CoNi2Al3 (P2/m) / PET-OMat-S (machine-learned potential) / E$_{form}$ -0.62 eV atom⁻¹
O$_{2}$RhS$_{2}$Sr$_{2}$ (Imm2, no. 44) / MACE-MPA-0 (machine-learned potential) (remark: doubtful: it relaxed to a cell whose proportions differ from the given one's by over 8%) / E$_{form}$ -1.52 eV atom⁻¹
Cd5HgS3Se3 (Cm) / MACE-MPA-0 (machine-learned potential) / E$_{form}$ -0.56 eV atom⁻¹
FePTe$_{3}$ (C2/m, no. 12) / rev-vdW-DF2 / E$_{form}$ -0.02 eV atom⁻¹
Ti4Rh5Ni (P4/mmm) / optB88-vdW (remark: doubtful: it includes the strain energy of another functional's geometry) / E$_{form}$ -0.67 eV atom⁻¹
dialuminum triselenide (Cc, no. 9) / DFT (r2SCAN) (remark: doubtful: it includes the strain energy of another functional's geometry) / E$_{form}$ -1.00 eV atom⁻¹; vs experimental value: formation enthalpy -569 kJ/mol (298 K, thermochemical tables)
AgNO3 (R-3c) / DFT (PBE) (remark: doubtful: it includes the strain energy of another functional's geometry) / E$_{form}$ 1.37 eV atom⁻¹; vs experimental value: AgNO3 (Pbca): formation enthalpy -124.4 kJ/mol (298 K)
Ge$_{3}$Si (P3m1, no. 156) / DFT-LDA / E$_{form}$ 0.03 eV atom⁻¹
InAu2Sb3 (Imm2) / PET-MAD-S 1.6 (machine-learned potential) / E$_{form}$ -0.01 eV atom⁻¹
As$_{2}$Hg$_{3}$PSr$_{3}$ (P-6, no. 174) / PBEsol+D3(BJ) (remark: doubtful: it includes the strain energy of another functional's geometry) / E$_{form}$ -0.69 eV atom⁻¹
HoIn$_{2}$Mn$_{9}$ (P6$_{3}$/mmc, no. 194) / DFT (PBE) / E$_{form}$ 0.14 eV atom⁻¹
As$_{2}$In$_{4}$NP (P-42m, no. 111) / DFT (PBEsol) / E$_{form}$ -0.04 eV atom⁻¹
silicon(IV) oxide (Ima2, no. 46) / DFT (PBEsol) / E$_{form}$ -2.88 eV atom⁻¹; vs experimental value: SiO2 (α-quartz): formation enthalpy -910.7 kJ/mol, or -3.146 eV/atom (298 K, assessed for consistency with phase equilibria)
Ge$_{5}$Si$_{4}$Sn (R3m, no. 160) / AM05 (remark: doubtful: it includes the strain energy of another functional's geometry) / E$_{form}$ 0.06 eV atom⁻¹
lithium iridate (C2/m, no. 12) / DFT-LDA (remark: doubtful: it includes the strain energy of another functional's geometry) / E$_{form}$ -1.28 eV atom⁻¹
InO$_{8}$Si$_{2}$V (I-4m2, no. 119) / DFT-LDA / E$_{form}$ -2.45 eV atom⁻¹
Al$_{4}$CHf$_{8}$N$_{3}$ (P-3m1, no. 164) / DFT (r2SCAN) / E$_{form}$ -1.12 eV atom⁻¹
H$_{2}$NaO$_{2}$Rb (Pm, no. 6) / MACE-MPA-0 (machine-learned potential) / E$_{form}$ -1.39 eV atom⁻¹
Ag$_{5}$CuSn$_{2}$ (Pmm2, no. 25) / PET-OMat-S (machine-learned potential) / E$_{form}$ 0.01 eV atom⁻¹
AlAsInSb (P3m1, no. 156) / DFT (PBEsol) / E$_{form}$ -0.15 eV atom⁻¹
Al$_{2}$AsGa$_{2}$Sb$_{3}$ (R3m, no. 160) / DFT (PBEsol) / E$_{form}$ -0.16 eV atom⁻¹
GeSi$_{3}$Ti$_{2}$ (Aem2, no. 39) / DFT (PBE) / E$_{form}$ -0.32 eV atom⁻¹
GeN$_{2}$OSi (Cc, no. 9) / DFT (r2SCAN) (remark: doubtful: it includes the strain energy of another functional's geometry) / E$_{form}$ -1.28 eV atom⁻¹
AsBGaSb (R3m, no. 160) / PET-OMat-S (machine-learned potential) (remark: doubtful: it includes the strain energy of another functional's geometry) / E$_{form}$ 0.22 eV atom⁻¹